{"formula": "intermetallic Ta5W3 (001)", "sg": "P4/mmm, no. 123", "xc": "r2SCAN", "E_surf [J/m²]": 2.86}
{"formula": "LaNi", "sg": "Cmcm", "xc": "r²SCAN+rVV10", "bulk modulus B_0 [GPa]": 58}
{"formula": "zirconium nitride (Zr8N5)", "sg": "P-4m2, no. 115", "case": "isolated Hg solute atom", "xc": "r2SCAN", "E_sol(Hg) [eV]": 2.32, "solution enthalpy ΔH_sol of Hg at the solid solubility limit [eV]": 2.96, "change in supercell volume due to one Hg atom [Å^3]": 1.9}
{"formula": "C8Hf15N8Pt", "sg": "P1, no. 1", "xc": "r2SCAN", "shear modulus G [GPa]": 169, "Young's modulus of elasticity [GPa]": 412}
{"formula": "B19 NbPt", "xc": "r2SCAN", "highest magnetic moment on any atom [μB]": 0.39, "J_s [T]": 0.00, "modulus of the electron spin polarization P(E_F) [%]": 0.00, "energy gain of the FM state over the most stable alternative spin configuration [meV per magnetic atom]": -5}
{"formula": "sodium niobium oxide (NaNbO3)", "sg": "Pna2_1, no. 33", "xc": "r²SCANh", "mean atomic volume [Å^3/atom]": 11.8, "lab value": "NaNbO3 (Pbcm): volume 11.92 Å³/atom (diffraction)"}
{"formula": "titanium zinc nitride (Ti3Zn2N)", "sg": "P4_132, no. 213", "xc": "r2SCAN", "mean atomic volume [Å^3/atom]": 13.2}
{"formula": "strontium scandium copper phosphide (Sr17ScCu18P18)", "sg": "P-3m1, no. 164", "xc": "r2SCAN", "mean atomic volume [Å^3/atom]": 20.4}